Al3MnN (#123); GGA-PBEsol; electronic density of states near the Fermi level (within about 0.2 eV): 0.505 states/eV per atom; spin polarisation in the vicinity of the Fermi level: -18.75 %; largest atomic spin magnetic moment: 2.674 μ_B
GaIn2P2Sb (#156); GGA-PBEsol; V/N: 26 Å^3/atom
Cr3Si-type Nb3Sb, (001) biaxial strain, ε = +1.6%; GGA-PBEsol; mass per unit volume: 9.078 g/cm³; ⟨dNN⟩: 2.698 Å; minimum distance from Nb to its nearest neighbors: 2.590 Å; longest Nb–neighbour distance in the first coordination sphere: 3.246 Å; strain perpendicular to the (001) plane: -1.062 %; vs measured: unstrained Nb3Sb (β-W, Pm-3n): density = 9.126 g/cm³
ilmenite-type TiSnO3 (#148); MACE-MPA-0 (machine-learned potential); heat of formation: -2.5 eV atom⁻¹
Al5InN6 (#8); GGA-PBEsol; heat of formation: -1.2 eV atom⁻¹
MoMn6Co (P-6m2); MACE-MPA-0 (machine-learned potential) (remark: without LO-TO splitting); highest-frequency Γ mode without LO–TO splitting: 187 1/cm
Ga6P5As (#115), ε = +1% along [100], all other strain components zero; GFN1-xTB (tight binding); strain energy per atom: 0.857 meV/atom; uniaxial stress (+ tensile, − compressive): 1.196 GPa
KNbO3 (Pm-3m); r²SCAN; V/N: 13 Å^3/atom; vs measured: KNbO3 (P4mm): volume = 12.98 Å³/atom (diffraction)
MgCaF4 (#65), +1.2% axial strain in the [100] direction; GGA-PBE (remark: without LO-TO splitting); highest-frequency Γ mode without LO–TO splitting: 454 1/cm
InBPSb (#160), at p = 3 GPa; PBE+D3(BJ); lowest ω_opt(Γ) (< 0 if imaginary): 60.05 1/cm
Pt3SSe5 (P3m1), -2% biaxial strain in the (0001) plane; PBE+D3(BJ); strain perpendicular to the (0001) plane: 3.163 %
cubic barium bismuthate (#225); LDA; electronic density of states near the Fermi level (within about 0.2 eV): 0.119 states/eV per atom